compound & symmetry & case & functional & remark & volume [Å^3/atom] & experiment \\
\hline
CoPd$_{4}$Ga & Pnma & - & DFT (PBE) & - & 14.7 & - \\
ordered Na$_{0.5}$Li$_{0.5}$CuO & Immm & - & DFT (PBEsol) & - & 13.3 & - \\
Mg3H4Se5 & P-3m1 & at 6 GPa & DFT-LDA & - & 15.3 & - \\
Fe$_{2}$CoCu & P2/m & (001)-plane biaxial strain: +3.6% & EAM (force field) & - & 12.1 & - \\
SbGa$_{5}$As$_{6}$ & P31m & - & GFN1-xTB (tight binding) & - & 24.9 & - \\
Pt$_{3}$Ni$_{3}$Sn$_{2}$ & P$\bar{4}$m2 & - & PET-OMat-S (machine-learned potential) & - & 15.0 & - \\
ilmenite-type MnGeO$_{3}$ & R$\bar{3}$ & - & rigid-ion Morse (force field) & - & 10.5 & MnGeO3 (Pbca): volume = 12.20 Å³/atom (diffraction) \\
GdLaP$_{10}$ & P2$_{1}$/m & - & PBE+U & - & 21.6 & - \\
IrTe$_{2}$ & Pnnm & - & DFT (PBE) & - & 25.3 & IrTe2 (C2): volume = 23.77 Å³/atom (100 K, diffraction) \\
CaTiMoO$_{6}$ & P312 & uniaxial [0001] strain of -2% & DFT (PBEsol) & - & 12.3 & - \\
GaN & P6$_{3}$/mmc & - & DFT-LDA & - & 11.0 & GaN (P63mc): volume = 11.52 Å³/atom (diffraction) \\
PbCdSeTe & R3m & - & DFT (PBEsol) & - & 27.6 & - \\
Cs$_{2}$Pt$_{3}$S$_{2}$Se$_{2}$ & Fmm2 & uniaxial [100] strain of -3% & DFT (PBEsol) & - & 27.3 & - \\
ScAlN2 & P4/mmm & -2.4% biaxial strain in the (100) plane & SevenNet-l3i5 (machine-learned potential) & - & 9.9 & - \\
ordered Ba$_{0.5}$Sr$_{0.5}$ZrO$_{3}$ & Amm2 & (001)-plane biaxial strain: +3.6% & rigid-ion Morse (force field) & doubtful & 15.2 & - \\
orthorhombic MgGeN$_{2}$ & Pna2$_{1}$ & - & PET-OMat-S+D3(BJ) (machine-learned potential) & - & 11.8 & - \\
Ni$_{3}$PdGeSi$_{3}$ & Pm & - & revPBE & - & 13.6 & - \\
Ba2InTaO6 & P4/mmm & - & PET-OMat-S (machine-learned potential) & - & 14.9 & - \\
RuNiAl2 & P4/mmm & -3% biaxial strain in the (001) plane & PET-OMat-S (machine-learned potential) & - & 12.4 & - \\
L12-ordered Fe$_{3}$Pt & - & - & DFT (PBEsol) & - & 12.4 & volume = 12.97 Å³/atom (diffraction) \\
ordered GaSe$_{0.75}$S$_{0.25}$ & P3m1 & (0001)-plane biaxial strain: -2% & SevenNet-0+D3(BJ) (machine-learned potential) & - & 23.1 & - \\
ScAlO$_{3}$ & R3c & at 7.5 GPa & PET-OMAD-S (machine-learned potential) & - & 9.4 & ScAlO3 (Pnma) at ambient pressure: volume = 9.30 Å³/atom (diffraction) \\
Pb$_{4}$SnSe$_{5}$ & I4/mmm & - & DFT-LDA & - & 27.2 & - \\
CdMnSe$_{2}$ & Cm & uniaxial [001] strain of +1.5% & PET-OMat-S (machine-learned potential) & - & 27.9 & - \\